CrSCl (Pnma); GGA-PBE; enthalpy of formation: -0.88 eV/atom
F7 Nb1 Sn1 (P2_1/m); r²SCAN; enthalpy of formation: -3.05 eV/atom
orthorhombic sodium tantalate (Pnma); HSE06; enthalpy of formation: -2.74 eV/atom; vs observed: formation enthalpy -1378 kJ/mol (orthorhombic perovskite, powder, 298 K, oxide melt solution calorimetry with thermochemical cycle)
LiHCO3·H2O (Pc); r²SCAN+rVV10; enthalpy of formation: -1.44 eV/atom
B5 P1 S2 Se2 (P3m1); r²SCAN+rVV10; enthalpy of formation: -0.34 eV/atom
NbTe2 (P-3m1); r²SCAN+D4; enthalpy of formation: -0.55 eV/atom
Ru2 Sb1 V1 (I4/mmm), spin-unpolarized; r²SCAN; enthalpy of formation: -0.15 eV/atom
C1 Sn3 Ti5 (P6_3/mcm); r²SCAN; enthalpy of formation: -0.56 eV/atom
ordered PdBr0.4Cl1.6 (C2/m); r²SCAN+rVV10; enthalpy of formation: -0.62 eV/atom
Li2 Mg1 O4 Ti1 (Aem2); r²SCAN; enthalpy of formation: -2.87 eV/atom
Co1 La1 O2 (R-3m); GGA-PBE; enthalpy of formation: -2.15 eV/atom
Ir1 K1 S2 (R-3m); r²SCAN; enthalpy of formation: -0.88 eV/atom
TbPtGe (Imm2); GGA-PBE; enthalpy of formation: -1.13 eV/atom
Ca1 H6 Si1 (R-3); GGA-PBE; enthalpy of formation: -0.17 eV/atom
Ta2OsAl (F-43m), no spin; r²SCAN; enthalpy of formation: -0.15 eV/atom
As1 Ir2 Sb1 Te2 (P2_1); r²SCAN; enthalpy of formation: -0.46 eV/atom
CuF3 (copper(III) fluoride) (I4/mcm); r²SCAN; enthalpy of formation: -1.63 eV/atom
Cu1 S3 Tl1 Zr1 (Cmcm); r²SCAN; enthalpy of formation: -1.18 eV/atom
Heusler Co2TiSn (Fm-3m); GGA-PBE; enthalpy of formation: -0.37 eV/atom; vs observed: formation enthalpy -154 kJ/mol (powder, 298 K, high-temperature direct synthesis calorimetry)
Ag1 Cu1 I2 (P-42m); r²SCAN+rVV10; enthalpy of formation: -0.20 eV/atom
C2 Fe3 Mn4 Zn1 (P4/mmm); r²SCAN; enthalpy of formation: 0.03 eV/atom
Cu2 O5 Sr2 (P2/m); GGA-PBEsol; enthalpy of formation: -1.60 eV/atom
Cs1 Pt1 Sn1 (F-43m); r²SCAN; enthalpy of formation: -0.27 eV/atom
Cu1 K2 Nb1 S4 (Fddd); r²SCAN; enthalpy of formation: -1.23 eV/atom
As2 Cs5 Mn6 Sb4 (I4/mmm); GGA-PBE; enthalpy of formation: -0.21 eV/atom
GaTa4Se8 (F-43m); GGA-PBE; enthalpy of formation: -0.75 eV/atom
As6 Li4 Ru7 (Im-3m); GGA-PBE; enthalpy of formation: -0.26 eV/atom
B1 Be1 Zr1 (P-6m2); GGA-PBE; enthalpy of formation: -0.59 eV/atom
Cu3Ge3Si5As9 (Pmm2); r²SCAN; enthalpy of formation: -0.07 eV/atom
OsOF5 (osmium oxide pentafluoride) (Pnma); r²SCAN+rVV10; enthalpy of formation: -1.78 eV/atom
Ni2SbP3 (Pc); r²SCAN; enthalpy of formation: -0.23 eV/atom
Mn1 Na2 O4 Ru1 (P2/m); r²SCAN+U; enthalpy of formation: -1.72 eV/atom